Calculated properties

crystal & symmetry & system & experimental value & functional & remark & result \\
\hline
Pd$_6$Cu$_2$Ge & P$\bar{6}$2m, hexagonal & neutral point defect O$_{i}$, 27-atom cell, from the pure elements & - & DFT-r2SCAN & - & E$_{form}$ 0.05 eV \\
LaPtBN & P4/nmm, tetragonal & (100)-oriented surface, 5.7 Å film & - & r²SCAN+SOC & doubtful & near-Fermi-level density of states (DOS, window half-width ≈ 0.2 eV) 0.392 states/eV per atom \\
TiRu2Si & Fm-3m & (110) surface, 6.3 Å film & - & optB88-vdW & - & near-Fermi-level density of states (DOS, window half-width ≈ 0.2 eV) 0.615 states/eV per atom \\
GaAl$_2$N$_3$ & I$\bar{4}$m2, tetragonal & - & GaAl2N3 (alloy, P63mc): band gap 4.87 eV (film, optical transmittance and reflectance) & DFT-HSE06 & - & computed minimum direct energy gap 4.573 eV \\
Ru$_3$Rh$_3$Co & R3m, rhombohedral & - & - & DFT-PBEsol & - & near-Fermi-level density of states (DOS, window half-width ≈ 0.4 eV) 1.182 states/eV per atom; spin polarization near the Fermi level -6.70 %; maximum spin magnetic moment on a single atom 1.756 Bohr magnetons \\
TeP2O6ClF & P3 & - & - & rev-vdW-DF2 & - & cell volume per atom 16.3 Å³/atom \\
Sc$_4$Ga$_2$O & I4/mmm, tetragonal & (100)-oriented surface, 4.2 Å film & - & DFT-r2SCAN & - & electron affinity 2.88 eV \\
MgZrPdAg & F$\bar{4}$3m, cubic & (110)-oriented surface, 13.9 Å film & - & DFT-HSE06 & - & near-Fermi-level density of states (DOS, window half-width ≈ 0.2 eV) 0.474 states/eV per atom \\
alpha-germanium telluride & - & - & band gap 0.6 eV (distorted rock salt) & r²SCAN+rVV10 & - & computed widest DOS gap near the Fermi level E$_F$ 0.522 eV; computed electronic gap between occupied and empty levels 0.522 eV \\
CaAu$_2$GaGe & P4/nmm, tetragonal & neutral point defect Au$_{Ge}$, 30-atom cell, from the pure elements & - & DFT (LDA) & doubtful: it includes the strain energy of another functional's geometry & E$_{form}$ 0.73 eV \\
MnP-type zirconium monotelluride & - & (110)-oriented surface, 10.0 Å film & - & DFT-PBEsol & - & surface energy per unit area 1.32 J/m^2 \\
SbSeCl & - & two-dimensional (2D) nanosheet & - & DFT-r2SCAN & - & IP 6.17 eV \\
BaCo$_2$Ge$_2$ & I4/mmm, tetragonal & (100)-oriented surface, 4.0 Å film & - & DFT-HSE06 & - & near-Fermi-level density of states (DOS, window half-width ≈ 0.2 eV) 0.305 states/eV per atom; maximum spin magnetic moment on a single atom 1.677 Bohr magnetons \\
magnesium orthosilicate (Mg$_2$SiO$_4$) & Fddd, orthorhombic & (001)-oriented surface, 13.5 Å film & - & DFT-PBEsol & - & surface energy per unit area 1.16 J/m^2 \\
PuOF & P4/nmm & - & - & DFT-HSE06 & - & maximum spin magnetic moment on a single atom 4.959 Bohr magnetons \\
fluorite-type AuIn$_2$ & - & point defect Ag$_{In}$, 3.12% Ag & - & DFT-r2SCAN & doubtful & near-Fermi-level density of states (DOS, window half-width ≈ 0.4 eV) 0.350 states/eV per atom \\